r²SCAN gives monoclinic Mg2CdZnSe4 [Cm] ((001) biaxial strain, ε = +1.6%) a volume of 26.4 Å³/atom.
HSE03 gives trigonal Tl2Se [P-3m1] a volume of 34.8 Å³/atom.
MACE-MPA-0 (machine-learned potential) predicts that SrZnO2 [P3121] has a volume of 15.8 Å³/atom. When SrZnO2 (Pnma) is measured, the volume is 13.90 Å³/atom (diffraction).
r²SCAN predicts that hexagonal Gd2O3 ((10-10) biaxial strain, ε = -1.2%) has a volume of 14.1 Å³/atom. In the lab, unstrained Gd2O3 (Ia-3) shows a volume of 15.70 Å³/atom (diffraction).